Crystal	Symmetry	Case	Method	Calculated E_gap [eV]	observed
GaN	P63/mmc	at 10 GPa	HSE06 hybrid DFT	3.23	GaN (2H, P63mc) at ambient pressure: band gap = 3.39 eV (direct)
HfZr3O8	Pmm2	+3% biaxial strain in the (010) plane	HSE06@PBE	6.13	-
LiZnPS4	I-4	-1.5% biaxial strain in the (001) plane	DFT (PBEsol)	2.60	unstrained LiZnPS4 (I-4): optical gap = 3.38 eV (at an unstated temperature)
GaAl3N4 (gallium aluminum nitride)	P3m1	-	GW (G₀W₀@PBE)	4.83	Al0.75Ga0.25N (alloy, wurtzite, P63mc): band gap = 5.25 eV (film, 300 K, deep-UV photoluminescence)
rocksalt MgO	-	-1.6% uniaxial deformation along [111]	PBE0@PBE	7.60	unstrained MgO (NaCl type, Fm-3m): band gap = 8.0 eV
ScYAl2O6	R32	-	SCAN	4.50	-
Ru7Rh3 intermetallic	P-6m2	+3% [1-100]/[0001] shear strain	DFT (PBEsol)	0.00	-
PtNiSi (platinum nickel silicide)	P63/mmc	-	WC	0.00	PtNiSi (P-62m): band gap = 0 eV (metallic, no gap)
AgCu5I6	Pm	+1.5% uniaxial strain along [010]	HSE06+D3(BJ)	2.48	-
Ga3AlN4 (gallium aluminum nitride)	Cm	-	DFT (PBE)	2.22	Al0.25Ga0.75N (alloy, amorphous): optical gap = 4.1 eV (film, from transmission cutoff near 300 nm, UV-visible transmission)
MgZn3O4 (magnesium zinc oxide)	Pmm2	at a pressure of 20 GPa	WC	1.39	MgZn3O4 (alloy, P63mc): band gap = 3.83 eV (film, optical absorption)
NbNi3 intermetallic	Pmmn	(010)-plane biaxial strain: +2.4%, cell clamped out of plane	vdW-DF-cx	0.00	-
Sn3SiO8	Immm	+2.25% isotropic strain within the (001) plane	HSE06@PBE	2.83	-
PtSSe	-	two-dimensional structure	DFT-LDA	0.00	-
KLaTi2O6 (potassium lanthanum titanium oxide)	Amm2	+2% uniaxial deformation along [001]	mBJ	3.14	-
CdSnO3	R-3	on the lattice of CoSnO3	HSE06 hybrid DFT	3.48	unstrained CdSnO3 (ilmenite, R-3): band gap = 3.07 eV
Ge3Si3N8	Imm2	+3% biaxial strain in the (001) plane	HSE06@PBE	3.15	-
CdZnTe2 (cadmium zinc telluride)	P-4m2	-	WC	0.82	-
Li2TaNbO6	C2	-2.25% biaxial strain in the (001) plane	DFT-LDA	3.54	-
GeBiSbTe4	-	two-dimensional structure, -2% in-plane uniaxial strain perpendicular to the shortest lattice vector	HSE06 hybrid DFT	0.56	-
Ge2As2Te5	P-3m1	(0001)-plane biaxial strain: +1.6%, cell clamped out of plane	HSE06@PBE	0.51	-
Mg2Zn5O7 (magnesium zinc oxide)	R3m	(10-10)-plane biaxial strain: +1%, cell clamped out of plane	r2SCAN meta-GGA	1.42	-
InAlN2	P3m1	-	r2SCAN+rVV10	1.36	Al0.5In0.5N (alloy, wurtzite, P63mc): optical gap = 2.56 eV (film, sputtered on sapphire, degenerate n-type 10^20-10^21 cm-3, Burstein-Moss shifted)
Cs2SiF6	Fm-3m	-	r2SCAN meta-GGA	8.13	-